{"formula": "rutile TaO2", "sg": "P42/mnm", "case": "-2.4% biaxial strain in the (110) plane", "xc": "PET-MAD-S 1.6 (machine-learned potential)", "volume [Å³ per atom]": 11, "experiment": "unstrained TaO2 (I41/a): volume 11.31 Å³/atom (diffraction)"}
{"formula": "Fe1 Pd2 Rh1", "sg": "P4/mmm, no. 123", "xc": "DFT-r2SCAN", "formation energy [eV per atom]": -0.1}